- C6H14Cl2FeNO5 in #2: HSE06 calculated energy band gap 3.63 eV
- LiSr2US5 in Cmc21: HSE06 calculated energy band gap 2.04 eV
- C4H3NO3 in #14: HSE06 calculated energy band gap 4.20 eV
- GdTm(PO4)2 in I-4m2: HSE06 (remark: 4f levels left out) calculated energy band gap 7.87 eV
- HfIrPdGa in #119: r²SCAN calculated energy band gap 0.00 eV
- Ca2CeHfN4 in P2/m: HSE06 calculated energy band gap 1.77 eV
- CuScOS in #129: HSE06 calculated energy band gap 2.66 eV
- RbCuCo2Br8 in #147: HSE06 calculated energy band gap 0.42 eV
- KMoO3F in P21/m: HSE06 calculated energy band gap 4.77 eV
- In3NpF7 in #8: r²SCAN calculated energy band gap 1.49 eV
- Ni3Mn2Sb(PO4)6 in #1: HSE06 calculated energy band gap 0.67 eV
- DyErSe2Br2 in #25: HSE06 (remark: 4f levels left out) calculated energy band gap 3.16 eV
- LaCuGa2Al4 in #123: r²SCAN calculated energy band gap 0.00 eV
- K2Mn(SO4)2·2H2O in #2: HSE06 calculated energy band gap 5.90 eV
- La3MgAl in Cmcm: r²SCAN calculated energy band gap 0.00 eV
- Rb2Cu2ZrSe4 in C2/m: HSE06 calculated energy band gap 0.45 eV
- Ba5AgAu in #11: r²SCAN calculated energy band gap 0.00 eV
- Li3Cu4FeO8 in C2/m: HSE06 calculated energy band gap 0.00 eV
- FeOCl-type ZrNBr: HSE06 calculated energy band gap 2.88 eV
- InAl2SnS6 in #15: HSE06 calculated energy band gap 0.00 eV
- K2ZnCr2O8·2H2O in C2/c: HSE06 calculated energy band gap 4.16 eV
- Th2S5 in #60: HSE06 calculated energy band gap 2.74 eV
- YMn2S4 in #2: HSE06 calculated energy band gap 1.08 eV
- C12H12O6P2Pb in C2/c: HSE06 calculated energy band gap 5.36 eV
- CsRaSiO3(OH) in #4: HSE06 calculated energy band gap 5.27 eV
- β-Mn2V2O7 in C2/m: GW (G₀W₀@r²SCAN) calculated energy band gap 1.93 eV; vs experiment: band gap 1.75 eV (beta, monoclinic thortveitite-like, powder, UV-vis diffuse reflectance)
- CuMg2Nb2O8 in #15: r²SCAN calculated energy band gap 0.87 eV
- MgZn2Cl6 in Ibam: HSE06 calculated energy band gap 6.01 eV
- Sc2Co2Sn in #65: HSE06 calculated energy band gap 0.00 eV
- K3Pr2SmO6 in C2/m: HSE06 (remark: 4f levels left out) calculated energy band gap 5.13 eV
- RbAgBaBr4 in #11: HSE06 calculated energy band gap 4.07 eV
- Sc2Fe2CP2 in C2/m: HSE06 calculated energy band gap 0.00 eV